crystal & space group & case & theory & atomic volume [Å³ per atom] & observed \\
\hline
TiNbNi2Zn2 & P-3m1 & - & DFT-PBEsol & 13.1 & - \\
B19 PtTi & - & +1.5% strain applied along the [010] axis & MEAM (force field) & 15.9 & unstrained PtTi (Pm-3m): volume = 16.26 Å³/atom (diffraction) \\
tetragonal Al2Co4MoTa & P4/mmm, #123 & (001) biaxial strain, ε = -0.75% & MACE-MPA-0 (machine-learned potential) & 12.8 & - \\
orthorhombic HgS2Sn & Amm2, #38 & - & r²SCAN+rVV10 & 22.7 & - \\
orthorhombic Co3Eu2RuSi4 & C222, #21 & +2% strain applied along the [010] axis & PET-OMat-S (machine-learned potential) & 16.2 & - \\
monoclinic Mo4ScW & C2/m, #12 & -1% strain applied along the [001] axis & DFT-PBEsol & 15.8 & - \\
monoclinic AlLaPt & C2/m, #12 & - & DFT-HSE06 & 23.3 & - \\
hexagonal Al3Ir2RuSc3 & P-62m, #189 & -3.6% strain applied along the [0001] axis & MACE-MPA-0 (machine-learned potential) & 16.3 & - \\
kesterite Cu2GeTe4Zn & - & pressurized to 6 GPa & PBEsol+U & 24.2 & - \\
orthorhombic O4TiV & Pmc21, #26 & (001) biaxial strain, ε = +1.5% & SevenNet-0 (machine-learned potential) & 17.1 & - \\
tetragonal In5S4Si & I4/m, #87 & - & DFT-PBEsol & 21.4 & - \\
trigonal Mo5N3W & P3m1, #156 & - & DFT-r2SCAN & 12.0 & - \\